Computed values

## CaAl$_2$B$_2$O$_7$ [R32]
HSEsol results
computed smallest direct gap: 6.451 eV

## HfZrTiSe$_6$ [Cm]
rVV10 results
volume: 24.8 Å³ per atom

## Ca$_2$HfTaSb$_4$ [P2/m]
DFT-PBEsol results
computed band gap: 0.00 eV

## CuZn$_2$AlSe$_4$ [I$\bar{4}$2m]
DFT-PBEsol results
formation energy: -0.63 eV per atom

## LaGaSe2 [P21], +3% biaxial strain in the (001) plane
MACE-MPA-0 (machine-learned potential) results
energy relative to the unstrained cell: 14.93 meV/atom
mean in-plane stress, positive in tension: 2.961 GPa

## Y$_3$Ru$_2$Ni [P4/mmm], (110) biaxial strain, ε = +1%
optB88-vdW results
density of states within about 0.2 eV of the Fermi level: 0.451 states/eV per atom

## SrCa3O4 [Pm-3m], +3% biaxial strain in the (001) plane, other dimensions held
DFT (r2SCAN) results
energy relative to the unstrained cell: 20.06 meV/atom
mean in-plane stress, positive in tension: 6.668 GPa

## Mg$_2$Cu$_2$AsP [Imma]
rVV10 results
remark: doubtful: it includes the strain energy of another functional's geometry
energy of mixing from MgCuAs and MgCuP in the P4/nmm structure: 6.824 meV/atom

## Ta$_2$BeNb$_3$ [R$\bar{3}$m]
DFT-PBEsol results
computed band gap: 0.00 eV

## In$_4$GaAl$_3$P$_8$ [P$\bar{4}$m2]
BLYP results
mean electron effective mass: 0.09 electron masses

## GeTiO4 [Pmc21]
DFT (LDA) results
computed smallest direct gap: 2.828 eV

## Sc$_4$FeRu$_3$In$_4$ [Imm2]
PET-OMat-S (machine-learned potential) results
shear modulus (Hill average): 49.30 GPa
Young's modulus (Hill average): 127.2 GPa
highest zone-centre vibration of the computed cell: 267.4 cm⁻¹
energy of mixing from ScRuIn and ScFeIn in the I4mm structure: 8.996 meV/atom
Poisson's ratio (Hill average): 0.290
longitudinal speed of sound in a polycrystal: 4.697 km/s

## HgCdC4N4S4 [I-4]
DFT-PBEsol results
remark: without LO-TO splitting
highest zone-center phonon frequency: 2163 cm⁻¹
experiment: highest zone-centre phonon = 2120 cm⁻¹ (FTIR absorption)

## Rh$_2$PdZn$_3$ [P4/mmm]
optPBE-vdW results
volume: 14.1 Å³ per atom

## SrFeCoSi$_2$ [I$\bar{4}$m2], (001) biaxial strain, ε = +2.25%
HISS results
density of states within about 0.2 eV of the Fermi level: 0.267 states/eV per atom
energy relative to the unstrained cell: 14.84 meV/atom
mean in-plane stress, positive in tension: 6.149 GPa

## ZnSiN$_2$ [P3m1]
DFT (r2SCAN) results
volume: 10.5 Å³ per atom